Computed values

Compound & Symmetry & Case & experimental value & Theory & Remark & Result \\
\hline
WRuCoAl & Pmmm & - & - & HSE06 & - & polycrystalline longitudinal sound velocity 6.060 km s⁻¹; polycrystalline shear wave velocity 3.414 km s⁻¹; Debye temperature (elastic) 473.6 K \\
PdSe6Br2 & P-1 & - & - & vdW-DF2 & - & calculated smallest direct gap 0.668 eV \\
KNiRhCl6 & P-31c & - & - & PBEsol+DMFT & - & max. long-lived d moment (PM state) 1.861 μ_B; highest instantaneous on-site magnetic moment of the d electrons 1.900 μ_B \\
Mg5Ag6Pb & Immm & - & - & PET-MAD-S 1.6 (machine-learned potential) & without LO-TO splitting & highest phonon wavenumber at q = 0 (without LO–TO splitting) 262 1/cm \\
Pb3SeTe2 & P-3m1 & - & - & r2SCAN & - & lowest optical phonon frequency at Γ (imaginary shown as negative) 19.71 1/cm \\
B2PAs & I-42d & uniaxial ε_[001] = +1.6%, ε⊥ = 0 & - & TASK & - & harmonic average of the effective mass of holes over crystal directions 0.217 m_e \\
Fe2PtPd & Pmmm & - & - & WC & - & magnetic moment 1.6 μB/atom \\
CsKLiSb & P21/m & on the lattice of CsRbLiSb & - & mBEEF & - & harmonic average of the effective mass of holes over crystal directions 8.623 m_e \\
strontium stannate (SrSnO3) & Imma & at 7.5 GPa & SrSnO3 (Pnma) at ambient pressure: band gap = 3.9 eV (powder, 295 K, UV-Vis-NIR reflectance) & TASK & - & calculated energy gap 3.8 eV \\
LiSb3O4F2 & Amm2 & - & - & PBEsol+D3(BJ) & - & calculated energy gap 2.4 eV \\
AgCuGa2Te3Se & Pc & - & - & PBEsol & - & calculated energy gap 0.0 eV \\
Rb2MnBr4 & Fmmm & - & - & BLYP & - & largest single-site spin moment (m_max) 4.464 μ_B \\
MgY2Ni4Si3 & P-4m2 & - & - & HSE12 & - & calculated energy gap 0.0 eV \\
Ni3Sn2Sb & P4/mmm & - & - & PET-OMat-S (machine-learned potential) & - & volume per atom 17 Å³/atom \\
Ce2HfO6 & P-3m1 & - & - & PBEsol & doubtful: the result may have an error that comes from the set-up or the analysis & electron band mass 4.84 m_e \\
ordered PbZnS1.75Se0.25 & P3m1 & - & - & MACE-MPA-0 (machine-learned potential) & - & formation enthalpy -0.5 eV/atom \\